Computed values

## NbSbO₄ [Pnna, no. 52]
r2SCAN results
formation energy per atom: -2.30 eV/atom

## MoLiN₂ [P6₃/mmc, no. 194]
r2SCAN results
formation energy per atom: -0.65 eV/atom
expt.: MoLiN2 (R3): formation enthalpy -390 kJ/mol (high-temperature calorimetry)

## Cu2CdGeSe3S [Cm]
r2SCAN results
formation energy per atom: -0.44 eV/atom

## TaAsO₄ [Cc, no. 9]
r2SCAN results
formation energy per atom: -2.30 eV/atom

## bismuth diselenide (BiSe₂) [C2/m, no. 12]
r2SCAN+rVV10 results
formation energy per atom: -0.35 eV/atom

## Au₂ReTa₄ [I4/mmm, no. 139]
r2SCAN results
formation energy per atom: -0.21 eV/atom

## V₈Ag₇O₂₄ [P2, no. 3]
r2SCAN results
formation energy per atom: -1.87 eV/atom

## SnCaBa₂Te₄ [Cm, no. 8]
HSE06 results
formation energy per atom: -1.52 eV/atom

## ZnPSe2S [P-1]
HSE06 results
formation energy per atom: -0.44 eV/atom

## ZnSnP2 [P31m]
r2SCAN+rVV10 results
formation energy per atom: -0.24 eV/atom
expt.: ZnSnP2 (I-42d): formation enthalpy -86.6 kJ/mol

## VCuK₂S₄ [Fddd, no. 70]
r2SCAN results
formation energy per atom: -1.18 eV/atom

## MgNa₂O₂ [Ibam, no. 72]
r2SCAN results
formation energy per atom: -1.93 eV/atom

## CuTmO₂ [P2/c, no. 13]
r2SCAN results
formation energy per atom: -2.65 eV/atom

## Lu₂OCl₄ [P4₂/n, no. 86]
r2SCAN results
formation energy per atom: -2.79 eV/atom

## AgBaNaSiO₄ [P2₁3, no. 198]
r2SCAN results
formation energy per atom: -2.31 eV/atom

## Ga₅Th₂Cs [R-3m, no. 166]
r2SCAN+rVV10 results
formation energy per atom: -0.58 eV/atom

## BeGaAlGeN4 [Pc]
r2SCAN results
formation energy per atom: -0.94 eV/atom

## Co₂Tb₃Ge₃ [Cmcm, no. 63]
r2SCAN results
formation energy per atom: -0.73 eV/atom

## cesium fluoride (CsF) [P6₃/mmc, no. 194]
r2SCAN results
formation energy per atom: -2.85 eV/atom
expt.: CsF (B1, Fm-3m): formation enthalpy -530.8 kJ/mol, or -2.751 eV/atom (298 K)

## AlRb₃O₃ [P-1, no. 2]
r2SCAN results
formation energy per atom: -2.10 eV/atom

## Al₂Ru₃Co₅ [P4/mmm, no. 123]
r2SCAN results
formation energy per atom: -0.24 eV/atom

## cesium metatitanate (Cs₂TiO₃) [Cmcm, no. 63]
r2SCAN results
formation energy per atom: -2.60 eV/atom

## Ta₃MnO₆ [Immm, no. 71]
r2SCAN results
formation energy per atom: -2.58 eV/atom

## thallium(I) sulfide (Tl₂S) [P-3m1, no. 164]
r2SCAN+rVV10 results
formation energy per atom: -0.40 eV/atom
expt.: Tl2S (R-3): formation enthalpy -97.1 kJ/mol (298 K)

## Lu₅Se₆S₂ [P4₃32, no. 212]
r2SCAN results
formation energy per atom: -1.99 eV/atom

## zinc thioaluminate (ZnAl₂S₄) [I-4, no. 82]
r2SCAN results
formation energy per atom: -1.21 eV/atom

## Sn₆AgPt₃ [I4/mmm, no. 139]
r2SCAN results
formation energy per atom: -0.28 eV/atom

## Ti₂ThCu₂O₇ [Cmcm, no. 63]
HSE06 results
formation energy per atom: -2.69 eV/atom

## V₂Ta₇KC₉ [P4/mmm, no. 123]
r2SCAN results
formation energy per atom: -0.49 eV/atom

## Ir₃SrKSi₃ [P4/nmm, no. 129]
r2SCAN+rVV10 results
formation energy per atom: -0.76 eV/atom

## NH4TlGe2Cl6 [Pc]
r2SCAN+rVV10 results
formation energy per atom: -0.90 eV/atom

## CrVC₂ [R-3m, no. 166]
r2SCAN results
formation energy per atom: -0.21 eV/atom